DFT results

Zr$_6$Ga$_2$Al [P$\bar{6}$2m] by DFT (r2SCAN) => lattice constant a 7.565 Å, lattice constant c 3.798 Å, density 6.298 g/cm³, mean distance to the nearest neighbour 2.854 Å, shortest distance between two atoms 2.778 Å
Si4C3Ge [Pmn21], B substituting for C (site 1 of 3), 1 in 12 by DFT (r2SCAN) => lattice constant a 3.212 Å, lattice constant b 5.779 Å, lattice constant c 10.91 Å, mean distance from the doped site to its 4 nearest neighbours 1.942 Å, change in volume per atom 1.063 %
Ta3Sn [Pm-3n] by DFT (r2SCAN) => lattice constant a 5.293 Å; vs experiment: a = 5.28 Å (A15, high state of order)
Mg3S2Se [Cc] by DFT (r2SCAN) => lattice constant a 7.048 Å, lattice constant b 12.21 Å, lattice constant c 7.043 Å
NaMgAsO$_4$ [I$\bar{4}$] by DFT (r2SCAN) => lattice constant a 5.243 Å, lattice constant c 7.700 Å
HfPd$_2$Cu [Pmmn], Ti replacing Hf, substituted fraction x = 1/8 by DFT (r2SCAN) => lattice constant a 4.555 Å, lattice constant b 5.545 Å, lattice constant c 4.802 Å, mean distance from the doped site to its 12 nearest neighbours 2.749 Å, change in volume per atom -0.916 %
ZrSe2 [P63mc] by HSE06+D3 => lattice constant a 3.775 Å, lattice constant c 12.80 Å, density 5.238 g/cm³, mean distance to the nearest neighbour 2.683 Å, mean spacing of the layers 6.402 Å; vs experiment: ZrSe2 (P-3m1): density = 5.47 g/cm³
Ca$_2$AuCu [P4/mmm], Ag replacing Cu, substituted fraction x = 1/8 by DFT (r2SCAN) => lattice constant a 5.050 Å, lattice constant c 3.600 Å, mean distance from the doped site to its 8 nearest neighbours 3.145 Å, change in volume per atom 0.720 %
Ge$_2$Bi$_2$Se$_5$ [P$\bar{3}$m1] by r2SCAN+rVV10 => lattice constant a 4.062 Å, lattice constant c 16.33 Å, density 6.819 g/cm³, mean distance to the nearest neighbour 2.827 Å, mean spacing of the layers 16.33 Å
Y$_5$ScCu$_4$ [P4/mmm] by DFT (r2SCAN) => lattice constant a 3.466 Å, lattice constant c 18.70 Å, density 5.495 g/cm³, mean distance to the nearest neighbour 3.036 Å, shortest distance between two atoms 2.983 Å
thortveitite-type Sc$_2$Si$_2$O$_7$, Zn replacing Sc, substituted fraction x = 1/6 by DFT (r2SCAN) => lattice constant a 6.487 Å, lattice constant b 8.532 Å, lattice constant c 4.711 Å, mean distance from the doped site to its 6 nearest neighbours 2.145 Å, change in volume per atom -0.251 %
IrGe2 [Fm-3m], Ga substituting for Ge, 1 in 16 by DFT (r2SCAN) => lattice constant a 5.917 Å, mean distance from the doped site to its 4 nearest neighbours 2.589 Å, change in volume per atom -0.065 %
Na$_2$ZnGe$_2$S$_6$ [Cc], Hg replacing Na (6-fold site), substituted fraction x = 1/8 by DFT (r2SCAN) => lattice constant a 7.370 Å, lattice constant b 12.35 Å, lattice constant c 11.59 Å, mean distance from the doped site to its 6 nearest neighbours 3.110 Å, change in volume per atom 0.839 %
Ni$_3$In$_2$Se$_2$ shandite by DFT (r2SCAN) => lattice constant a 5.418 Å, lattice constant c 14.16 Å; vs experiment: a = 5.43, c = 14.24 Å (295 K, powder XRD)
Pt2SSe2Te [Cm] by r2SCAN+D3(BJ) => lattice constant a 12.30 Å, lattice constant b 3.761 Å, lattice constant c 12.70 Å
NiPt$_3$Si$_4$Ge$_4$ [P4/mmm] by DFT (r2SCAN) => lattice constant a 4.100 Å, lattice constant c 11.66 Å, density 8.866 g/cm³, mean distance to the nearest neighbour 2.487 Å, mean distance from Ni to its 8 nearest neighbours 2.400 Å, mean distance from Pt to its 8 nearest neighbours 2.559 Å